First-principles data

r²SCAN+rVV10 gives CoPtGa2Te6 (cobalt platinum gallium telluride) (P-3m1) a density ρ of 7.28 g/cm3, an energy above the convex hull of competing phases of 42 meV atom⁻¹, a cohesive energy of 3.54 eV atom⁻¹ and an electronic density of states at the Fermi level N(E_F) of 0.24 per eV per atom.
r²SCAN+U predicts that Ru2WO6 (P42/mnm) has a formation energy from the elements of -1.57 eV atom⁻¹.
r²SCAN+rVV10 predicts that YAu4P2F (Pm) has a formation energy from the elements of -0.98 eV atom⁻¹.
HSE06 gives NaLiSrS2 (sodium lithium strontium sulfide) (P3m1) a calculated minimum direct band gap of 4.40 eV.
r²SCAN predicts that kagome iron monostannide(20-21) has a work function Φ of 4.24 eV. Experimentally, FeSn (hexagonal kagome (alternating Fe3Sn and Sn2 layers), P6/mmm) has a work function of 4.1 eV (film, (0001) face, secondary electron cut-off photoemission).
r²SCAN gives intermetallic La3Rh2Pt (P6_3/mcm) a formation energy from the elements of -0.95 eV atom⁻¹.
r²SCAN+rVV10 predicts that Cr2SnSe5 (Pca21) has a magnetic moment per atom of 0.00 Bohr magnetons per atom.
HSE06 gives Ca2Al5F19 (calcium aluminum fluoride) (P-1) a calculated minimum direct band gap of 9.71 eV.
r²SCAN gives LiLuScTaO6 (Pc) a magnetic moment per atom of 0.00 Bohr magnetons per atom.
HSE06 gives Ag(BF4)F (P4/n) a calculated minimum direct band gap of 2.89 eV.
r²SCAN+rVV10 predicts that Y6O6Te2ClF (R3m) has a G-modulus of 38 GPa and a tensile modulus of 97 GPa.
r²SCAN+U predicts that LiMgZnCoMn2O8 (Cmc2_1) (remark: the magnetic order is undecided) has a magnetic moment per atom of 0.43 Bohr magnetons per atom.